compound; space group; theory; result; measured
YScSeS; R3m; DFT (r2SCAN); "Sc–S nearest-neighbor distance 2.61 Å; Y–S nearest-neighbor distance 2.69 Å; Sc–Se nearest-neighbor distance 2.85 Å"; -
Ba2AuBi; No. 225; r²SCAN+rVV10; electron effective mass m* 0.17 m0; -
ScHfIrGa; P4mm; DFT (r2SCAN); formation energy per atom -0.8 eV/atom; -
CsLiPbS2; No. 12; r²SCAN+rVV10; "hole effective mass along a 1.2 m0; hole effective mass along b 2.7 m0"; -
Rb2BiF7; No. 15; DFT (r2SCAN); "hole effective mass at 7° from the c axis 13 m0; hole effective mass along b 31 m0"; -
Ba2HfS4; No. 62; r²SCAN + spin-orbit coupling; "spin splitting ΔEVB 0.00 meV; spin-splitting parameter α of the valence band 0.00 eV Å; conduction-band spin splitting 0.00 meV; SOC-induced spin-splitting parameter α (conduction band) 0.00 eV Å"; -
Sr2Pt4SnSb3; P-4m2; DFT (r2SCAN); "number of electrons in occupied 5s states per Sb atom 1.7; occupied Sb 5s band centre relative to EF -10.13 eV; number of electrons in occupied 5p states per Sb atom 3.6; occupied Sb 5p band centre relative to EF -3.95 eV"; -
HfNb8B12; No. 71; DFT (r2SCAN); incompressibility 278 GPa; -
Y8Si11; No. 44; DFT (r2SCAN); average interband ε₂ between 800 and 2500 nm 31; -
Ta4Rh3Pd9; No. 187; DFT (r2SCAN); "reflectivity for light of wavelength 450 nm 61 %; reflectivity for light of wavelength 550 nm 60 %; reflectivity for light of wavelength 633 nm 58 %; reflectivity for light of wavelength 650 nm 58 %"; -
C14H16O3S; No. 2; r²SCAN+rVV10 shifted to the HSE06 gap; "n(589 nm) at 48° from the a axis 1.59; n(589 nm) at 47° from c 1.80; n(589 nm) at 42° from the a axis 1.91"; -
TaW; No. 227; DFT (r2SCAN); "elastic modulus c11 382 GPa; elastic modulus c12 198 GPa; elastic modulus c44 65.9 GPa"; -
Li2HfZrPt2Ga2; No. 115; DFT (r2SCAN); volume per atom 16 Å^3/atom; -
YNiRhGe2; No. 129; DFT (r2SCAN); "⟨q_Bader⟩(Y) 1.77 e; ⟨q_Bader⟩(Ni) -0.64 e; ⟨q_Bader⟩(Rh) -0.70 e; ⟨q_Bader⟩(Ge) -0.21 e"; -
Sc3In2Te6; No. 12; r²SCAN+rVV10; DOS(EF) (with SOC) 0.30 per eV per atom; -
LiCoPO4; Pnma; r²SCAN+U; calculated minimum direct band gap 3.39 eV; optical gap 4.6 eV (powder, main absorption edge in diffuse reflectance)